DFT results

HfCo2Al (I4/mmm) by vdW-DF → net magnetic moment μ 0.24 μB per atom; vs observed: HfCo2Al (Heusler): saturation moment per atom 0.205 μB
Ni4InGe3 (Im-3m), constrained to the Ni4AlGe3 lattice by LDA → net magnetic moment μ 0.00 μB per atom
L12 FePd3 (Pm-3m), +4.5% biaxial strain in the (110) plane, other dimensions held by HSE06 → net magnetic moment μ 1.14 μB per atom; vs observed: unstrained FePd3 (Pm-3m): saturation moment per atom 1.1 μB (magnetic induction)
MnCuPtAu (Pmmm), constrained to the MnIrPtAu lattice by AM05 → net magnetic moment μ 0.00 μB per atom
Sr2FeNbO6 (Fm-3m) by HSE06 (remark: not the ground state; doubtful: two programs disagree under PBEsol) → net magnetic moment μ 0.50 μB per atom
Mn3Pt2 (P4/mmm), uniaxial [100] strain of +2% by WC (remark: not the ground state; doubtful) → net magnetic moment μ 1.83 μB per atom
FePt2Ni (P4/mmm), uniaxially strained by -2.25% along [001], zero transverse strain by r2SCAN → net magnetic moment μ 1.29 μB per atom
CoGa2Se4 (I-42m), constrained to the MnGa2Se4 lattice by LDA → net magnetic moment μ 0.00 μB per atom
RbFeF6 (R-3m), constrained to the RbRuF6 lattice by vdW-DF2 → net magnetic moment μ 0.38 μB per atom
MnNi3Ga2 (P-3m1), biaxially strained by -0.75% in the (0001) plane by r²SCAN+rVV10 → net magnetic moment μ 0.76 μB per atom
YMnRuSi2 (I-4m2) by r²SCAN+rVV10 → net magnetic moment μ 0.56 μB per atom
Fe3SnAl2 (P4/mmm) by HSE06 → net magnetic moment μ 1.31 μB per atom
CoAl7 (Fm-3m), constrained to the CoPd7 lattice by HSE06 → net magnetic moment μ 0.23 μB per atom
YOsH6 (R-3m) by HISS → net magnetic moment μ 0.12 μB per atom
Ni3Si (I4/mmm), constrained to the Ni3Ge lattice by BLYP → net magnetic moment μ 0.00 μB per atom
half-Heusler GdPdSb by PBEsol → net magnetic moment μ 2.33 μB per atom
Pt2CoIn (P4/mmm), constrained to the Pt2AuIn lattice by WC → net magnetic moment μ 0.49 μB per atom
TaCo2Al (Fm-3m), uniaxial [110] strain of -2.25% by PBEsol+SOC → net magnetic moment μ 0.47 μB per atom; vs observed: unstrained TaCo2Al (Fm-3m): saturation moment per atom 0.375 μB
1T-VSe2, biaxially strained by -1.6% in the (0001) plane by LDA → net magnetic moment μ 0.00 μB per atom
CaCoF6 (R-3m) by WC → net magnetic moment μ 0.12 μB per atom
MgMnPt2 (Pmmm), +0.75% uniaxial strain along [110] by PBEsol+SOC → net magnetic moment μ 0.00 μB per atom
Cu3Ni (Pm-3m), on the lattice of Cu3Al by LDA → net magnetic moment μ 0.00 μB per atom
Mn2FeAl3 (P4/mmm), +4.5% shear, axes [001] and [110] by r2SCAN → net magnetic moment μ 1.06 μB per atom
MoBr3 (C2/m) by r²SCAN+rVV10 → net magnetic moment μ 0.00 μB per atom
LaNdIn2O2 (Imma) by r2SCAN → net magnetic moment μ 0.55 μB per atom
Au3Mn2 (I4/mmm) by MVS (remark: not the ground state) → net magnetic moment μ 1.73 μB per atom
Mo2Mn3Si (R-3m), on the lattice of Nb2Mn3Si by WC → net magnetic moment μ 0.78 μB per atom
Rh2NiCu4 (I4/mmm), constrained to the Rh2NiZn4 lattice by r²SCAN+rVV10 → net magnetic moment μ 0.28 μB per atom
CuSc2CrO6 (C2/m) by PBEsol → net magnetic moment μ 0.11 μB per atom
CaTi2Cu3 (P4/mmm) by LDA+SOC → net magnetic moment μ 0.11 μB per atom
L10 MnAl by HSE06 → net magnetic moment μ 1.82 μB per atom
L10 NiPt (P4/mmm) by HSEsol → net magnetic moment μ 0.74 μB per atom; vs observed: NiPt (disordered, Fm-3m): saturation moment per atom 0.25 μB (disordered, vibrating sample magnetometer)